Computed values

[GFN1-xTB (tight binding)] In4P2AsSb [P-42m]: atomic volume = 28.7 A^3/atom
[CHGNet 0.3.0 (machine-learned potential)] L10 CoPt: atomic volume = 13.4 A^3/atom [lab value: volume 13.34 Å³/atom (diffraction)]